Simulation summary

We ran PET-OMAD-S (machine-learned potential) on SnTl2Se3 (P-1) and found that its formation enthalpy is -0.34 eV atom⁻¹.
When Ge8H24N6NiO4 (P-1) is calculated with MN15-L (remark: doubtful), the hole effective mass mh* harmonically averaged over directions is 3.381 m₀.
When hexagonal WO3 (P6/mmm) ((11-20) in-plane biaxial strain of -1%) is calculated with DFT (PBEsol), the electron effective mass is 0.24 m₀. Measurements on unstrained WO3 (P21/c) find an electron mass of 0.9 m_e (298 K, approximate value).
We ran SevenNet-l3i5 (machine-learned potential) on Bi2MgO6 (P4_2/mnm) (uniaxial [110] strain of +3%) and found that its elastic strain energy is 7.145 meV atom⁻¹ and its uniaxial stress (tension positive) is 5.529 GPa.
When CuAu6Fe2 (C2/m) is calculated with EAM (force field), the atomic volume is 15.2 Å³ per atom.
When ScSiS3 (P-31m) is calculated with DFT-LDA, the atomic volume is 20.0 Å³ per atom.
When W2AlTlO8 (P-3m1) is calculated with DFT (PBEsol), the isotropic shear modulus μ (Hill approximation) is 26.50 GPa, the E_VRH is 65.93 GPa, the elastic constant C11 is 129.2 GPa, the elastic constant C12 is 56.66 GPa and the elastic constant C13 is 17.74 GPa.
When ordered ZrSe2.5S0.5 (Pm) is calculated with r2SCAN+D3(BJ), the calculated minimum direct band gap is 0.925 eV.
When CoMn (Pm-3m) is calculated with PET-OMat-S (machine-learned potential) (remark: without LO-TO splitting), the highest phonon wavenumber at q = 0 (without LO–TO splitting) is 264 1/cm.
We ran EAM (force field) on Co5Pd4Ni (P3m1) and found that its atomic volume is 12.8 Å³ per atom.
When SnMg3Se4 (I-42m) is calculated with DFT (PBEsol), the atomic volume is 28.7 Å³ per atom.
We ran AM05 on MoTaNb4Zr2Ge4 (I4mm) (remark: doubtful: it includes the strain energy of another functional's geometry) and found that its formation enthalpy is -0.46 eV atom⁻¹.
When Sr3Bi2Te6 (R-3m) is calculated with TASK, the electron effective mass is 0.35 m₀.
We ran rMS-RPBEl on ordered Hf0.5Ti0.5NbSi2 (Pmmm) and found that its calculated band gap is 0.00 eV.
When ordered Ba0.25Sr0.25Ca0.5Te2 (P422) is calculated with HLE17, the hole effective mass mh* harmonically averaged over directions is 0.424 m₀.
When In2Ni3Te2 (C2/m) ((100) in-plane biaxial strain of +0.5%) is calculated with r2SCAN meta-GGA, the atomic volume is 19.5 Å³ per atom.
We ran r2SCAN meta-GGA on ordered SnS1.5Se0.25Te0.25 (R3m) ([11-20], [0001] shear strain component = +3.6%) and found that its elastic strain energy is 2.697 meV atom⁻¹ and its shear component of the stress tensor is 0.941 GPa.
We ran LC-ωPBE on ordered GaTe0.25S0.75 (Pm) ([100], [010] shear strain component = +1.12%) and found that its calculated minimum direct band gap is 6.682 eV.
When HfLi2K2S4 (C2/m) ([010], [001] shear strain component = +2.25%) is calculated with DFT (PBEsol) (remark: doubtful), the hole effective mass mh* harmonically averaged over directions is 0.678 m₀.
We ran PET-OMat-S (machine-learned potential) on CrZr2TiN4 (R3m) and found that its wavenumber of the lowest-lying optical phonon at the Brillouin zone centre (negative if imaginary) is 120.3 1/cm.
We ran DFT (PBEsol) on Cu6GdLaCa (P6/mmm) and found that its formation enthalpy is -0.13 eV atom⁻¹.
When In2CuSn2 (C2/m) is calculated with r2SCAN meta-GGA (remark: doubtful), the DOS near EF (about ±0.2 eV) is 0.388 states/eV per atom.
When XeF2 (Fm-3m) is calculated with r2SCAN+D3(BJ), the mean nearest-neighbour distance is 2.687 Å, the lattice constant a is 6.206 Å and the shortest distance between xenon and a neighbouring atom is 2.687 Å.
We ran HSE06 hybrid DFT on HgTe (P6_3/mmc) (at 2 gigapascals) (remark: doubtful: it relaxed to a cell whose proportions differ from the given one's by over 8%) and found that its atomic volume is 33.6 Å³ per atom. Measurements on HgTe (F-43m) at ambient pressure find a volume of 34.01 Å³/atom (diffraction).